First-principles data

formula, space group, system, theory, remark, result, measured
tetragonal Mg3IrAu2, No. 123, -, DFT (PBEsol), without LO-TO splitting, highest zone-center phonon frequency 322 cm⁻¹, -
tetragonal MgLa2Al, No. 123, "silicon-for-aluminum substitution (Si_{Al}), 1 out of 8", hybrid DFT (HSE06), doubtful: it includes the strain energy of another functional's geometry, substitution energy -0.22 eV, -
tetragonal Zr3GeO8, No. 121, "carbon-for-oxygen substitution (C_{O}) (4-fold site), 1 out of 16", DFT (PBEsol), -, calculated gap between filled and empty levels 0.848 eV, -
Cu2GeSeTe2, Imm2, "(100) surface, 6.4 Å film", PET-OMat-S (machine-learned potential), -, surface energy 0.30 J/m², -
tetragonal BaCu2P2 (101), No. 139, thickness t = 11.3 Å, r2SCAN+SOC, -, calculated band gap 0.00 eV, -
Zr6BI12, R-3, "neutral Zr-on-I antisite (3-fold site), 38-atom cell, from the pure elements", hybrid DFT (HSE06), doubtful: it includes the strain energy of another functional's geometry, formation energy 4.84 eV, -
tetragonal Y4SiSb2, No. 122, -, DFT (PBEsol), -, density of states within about 0.4 eV of the Fermi level 0.779 states/eV per atom, -
monoclinic LiCa2Y3S6, No. 12, -, SG4, -, density of states within about 0.4 eV of the Fermi level 0.282 states/eV per atom; energy of mixing from CaYS2 and LiYS2 in the R-3m structure -5.317 meV/atom, -
hexagonal La5Sn3O, No. 193, "carbon-for-oxygen substitution (C_{O}), 1 out of 4", hybrid DFT (HSE06), -, density of states within about 0.4 eV of the Fermi level 0.359 states/eV per atom, -
ilmenite-type calcium stannate (11-20), -, thickness t = 11.0 Å, DFT (PBEsol), -, ionization potential 6.35 eV, "CaSnO3 (Pnma): ionisation energy = 8.305 eV (film, 12 nm, in situ UPS)"
Cd5SSe4, I-4m2, "Bi substituting for Cd (site 2 of 3), 1 in 15", DFT (r2SCAN), -, lattice constant a 4.307 Å; lattice constant c 30.94 Å; mean distance from the doped site to its 4 nearest neighbours 2.908 Å; change in volume per atom 2.056 %, -
monoclinic HgIn2PbICl3, No. 8, -, PET-OMat-S+D3(BJ) (machine-learned potential), -, formation energy -0.95 eV per atom, -
rhombohedral Hg4ZnSe2Te3 (11-20), No. 160, thickness t = 6.6 Å, DFT-LDA, -, electron affinity 4.34 eV, -
tetragonal Sc2In3 (100), No. 83, thickness t = 3.5 Å, hybrid DFT (HSE06), doubtful: it includes the strain energy of another functional's geometry, surface energy 1.11 J/m², -
tetragonal Zr2MoCu (110), No. 123, thickness t = 4.7 Å, DFT (r2SCAN), -, density of states within about 0.2 eV of the Fermi level 0.803 states/eV per atom, -
rhombohedral Mg9LaY2, No. 166, -, hybrid DFT (HSE06), -, density of states within about 0.4 eV of the Fermi level 0.694 states/eV per atom, -
cubic KNa2P (110), No. 225, thickness t = 7.6 Å, DFT (r2SCAN), -, calculated band gap 0.48 eV, -
La2Ni2Ga, C2/c, "(010) surface, 5.5 Å film", DFT (PBEsol), -, surface energy 1.10 J/m², -
cubic MoMnFeAl, No. 216, -, DFT (r2SCAN), -, density of states within about 0.4 eV of the Fermi level 0.473 states/eV per atom, -
hexagonal tungsten disilicide, -, "cadmium-for-silicon substitution (Cd_{Si}), 1 out of 18", PET-OMAD-S (machine-learned potential), -, substitution energy 2.02 eV, -
orthorhombic AgCuIn2Bi2 (110), No. 22, thickness t = 9.7 Å, BEEF-vdW, -, work function 4.28 eV, -
rhombohedral GaAlP2 (11-20), No. 166, thickness t = 9.6 Å, DFT (PBEsol), -, electron affinity 4.38 eV, -
hexagonal Mn4AuC2As (11-20), No. 187, thickness t = 4.4 Å, r2SCAN+rVV10, -, work function 4.71 eV, -
MnPt2Al, P4/mmm, "(110) surface, 16.1 Å film", DFT (PBEsol), not the ground state, surface energy 1.84 J/m², -
monoclinic RuBiAs (010), No. 14, thickness t = 12.9 Å, SevenNet-0 (machine-learned potential), -, surface energy 0.73 J/m², -
tetragonal Li2RaSiS4, No. 121, -, DFT (PBEsol), -, calculated smallest direct gap 2.642 eV, -
Zr4AlN2, Cmcm, "neutral Zr vacancy (3-fold site), 28-atom cell", DFT (PBEsol), doubtful: it relaxed to a cell whose proportions differ from the given one's by over 8%, density of states within about 0.4 eV of the Fermi level 0.419 states/eV per atom, -
rhombohedral KLi2AsBr6 (11-20), No. 148, thickness t = 6.7 Å, DFT (r2SCAN), -, ionization potential 7.10 eV, -
tetragonal Cd4MnS4Se (100), No. 82, thickness t = 9.2 Å, HISS, -, electron affinity 3.74 eV, -
orthorhombic Ca2Pd2Cu, No. 71, "neutral palladium-on-copper antisite defect (Pd_{Cu}), periodic cell with 30 atoms", DFT (PBEsol), -, density of states within about 0.4 eV of the Fermi level 0.376 states/eV per atom, -
orthorhombic Co2Pd6Ni (001), No. 69, thickness t = 11.4 Å, hybrid DFT (HSE06), "doubtful: the cells may be in different spin or electronic states, so their differences needn't come from the stated change", net magnetic moment 0.83 μB per atom, -
hexagonal ScCu3Ga2 (10-10), No. 194, thickness t = 7.2 Å, hybrid DFT (HSE06), -, work function 4.26 eV, -